DFT results

[MACE-MPA-0 (machine-learned potential)] tetragonal Sc6CuAuIn4 in I4/mmm, no. 139: volume = 21.3 Å^3/atom
[LDA] tetragonal ZrPtPd2 in P4/mmm, no. 123: lowest zone-center optical phonon frequency (negative if imaginary) = 134.5 cm-1
[sX-LDA] rhombohedral lanthanum orthoferrite: maximum local spin moment = 4.512 μB [experimental value: LaFeO3 (Pnma): ordered moment 4.6 μB (for Fe)]
[Tersoff (force field)] tetragonal ordered Si0.1Ge0.9 in I-4m2, no. 119: volume = 22.3 Å^3/atom
[PET-OMat-S (machine-learned potential)] tetragonal YRu2Ga2C in P4/mmm, no. 123: single-crystal elastic constant C44 = 65.42 GPa, polycrystalline Poisson's ratio ν (Hill average) = 0.256, isotropic aggregate VP = 5.920 km/s, polycrystalline transverse sound velocity = 3.388 km/s, elastic Debye temperature θD = 449.8 K
[LDA] K3BiF6 in R3: CBM effective mass = 1.56 m_0
[MACE-MPA-0+D3(BJ) (machine-learned potential)] monoclinic GeCu2O4 in C2/c, no. 15, +1.2% uniaxial strain along [100] (remark: without LO-TO splitting): maximum zone-center phonon frequency (no LO-TO splitting) = 656 cm-1
[r²SCAN] monoclinic SnSi4O9 in C2, no. 5: volume = 11.2 Å^3/atom
[r2SCAN+rVV10] tetragonal CuIn2 in P4/mmm, no. 123: heat of formation = 0.04 eV atom⁻¹
[rVV10] hexagonal WHfS4 in P-6m2, no. 187, on the lattice of WMoS4 (remark: without LO-TO splitting): maximum zone-center phonon frequency (no LO-TO splitting) = 412 cm-1
[PBEsol] La2SeO5 in Aem2: volume = 16.4 Å^3/atom
[r²SCAN] orthorhombic VRuPtAu in Pmmm, no. 47, +3% biaxial strain in the (100) plane (remark: doubtful): lattice parameter a = 3.684 Å, b-axis lattice constant = 3.985 Å, unit-cell parameter c = 4.168 Å, D_calc = 14.76 g/cm³, mean nearest-neighbour distance = 2.714 Å, smallest first-neighbour distance of vanadium = 2.714 Å
[GAM] orthorhombic ordered BaZn2Al0.5Ga0.5Sn in Amm2, no. 38: heat of formation = -0.01 eV atom⁻¹
[PBEsol] chalcopyrite CuGaS2 in I-42d (remark: without LO-TO splitting): maximum zone-center phonon frequency (no LO-TO splitting) = 356 cm-1 [experimental value: highest zone-centre phonon 372 cm⁻¹ (chalcopyrite, Raman spectroscopy)]
[HSE06] monoclinic K3ScBr6 in C2/m, no. 12: calculated Eg (direct) = 4.746 eV
[PBEsol] tetragonal Ca4AsSe2Cl in I4/mmm, no. 139: single-crystal elastic constant C33 = 84.02 GPa, single-crystal elastic constant C44 = 23.94 GPa, polycrystalline Poisson's ratio ν (Hill average) = 0.227, isotropic aggregate VP = 4.975 km/s, polycrystalline transverse sound velocity = 2.958 km/s, elastic Debye temperature θD = 332.4 K